Simulation summary

- Fe₃Si (Fm3̄m), double counting: fixed, kelvin: 600: r²SCAN+DMFT at 600 K with a fixed double counting, paramagnetic theoretical paramagnetic-phase band gap from dynamical mean-field theory 0.0 eV; vs experiment: Fe3Si (Fm-3m): band gap 0 eV (metallic, no gap)
- Fe₅SiB₂ (I4/mcm), double counting: fixed, kelvin: 600: r²SCAN+DMFT at 600 K with a fixed double counting, paramagnetic theoretical paramagnetic-phase band gap from dynamical mean-field theory 0.0 eV; vs experiment: Fe5SiB2 (I4/mcm): band gap 0 eV (metallic, no gap)